First-principles data

Task: estimate the r2SCAN+rVV10 result for As3O2S3 (I4/mmm).
Answer: formation enthalpy -0.3 eV atom⁻¹

Task: estimate the DFT (r2SCAN) result for a (0 0 1)-oriented MoTi2Ge6 surface (C222).
Answer: γ_surf 1.6 J m⁻²

Q: What does r2SCAN+rVV10 give for LuGdI6 (R3)?
A: The incompressibility is 12 GPa.

Q: What does r2SCAN+rVV10 give for RuLaGe (P4/nmm)?
A: The ρ is 7.93 g/cm³, the formation energy with respect to competing phases is -19 meV per atom, the E_coh per atom is 5.74 eV atom⁻¹ and the electronic density of states at the Fermi level N(EF) is 0.79 per eV per atom.

Q: What does DFT (r2SCAN) give for Zr9Hf3O4 (R32)?
A: The average volume per atom is 18 A^3/atom.

Q: What does hybrid DFT (HSE06) give for scheelite-type ZrSiO4?
A: The average volume per atom is 10 A^3/atom.
When ZrSiO4 (I41/a) is measured, the volume is 9.81 Å³/atom (diffraction).

Task: estimate the r2SCAN+rVV10 result for cubic Sn2K2O3.
Answer: G 21 GPa and Young's modulus 50 GPa

Task: estimate the HSE06 with spin-orbit coupling where it matters, over all directions result for Zr2Sr3O7 (I4/mmm).
Answer: electron band mass 0.54 m0

Q: What does DFT (r2SCAN) give for NbZrHf4Si4 (P4/m)?
A: The average volume per atom is 18 A^3/atom.

Q: What does hybrid DFT (HSE06) give for AlLaCaO4 (Cmcm)?
A: The average volume per atom is 12 A^3/atom.

Task: estimate the DFT (r2SCAN) result for a (2 1 1)-oriented cubic BAs surface (F-43m) (remark: may be polar).
Answer: γ_surf 1.9 J m⁻²

Task: estimate the the study of a defect (r2SCAN, against HSE06's band edges) result for a sulfur-on-silicon substitution (S_Si) in SiO2 (Pm-3m).
Answer: energy of formation of the defect with the Fermi energy at the gap centre, in the growth limit that favours it 2.81 eV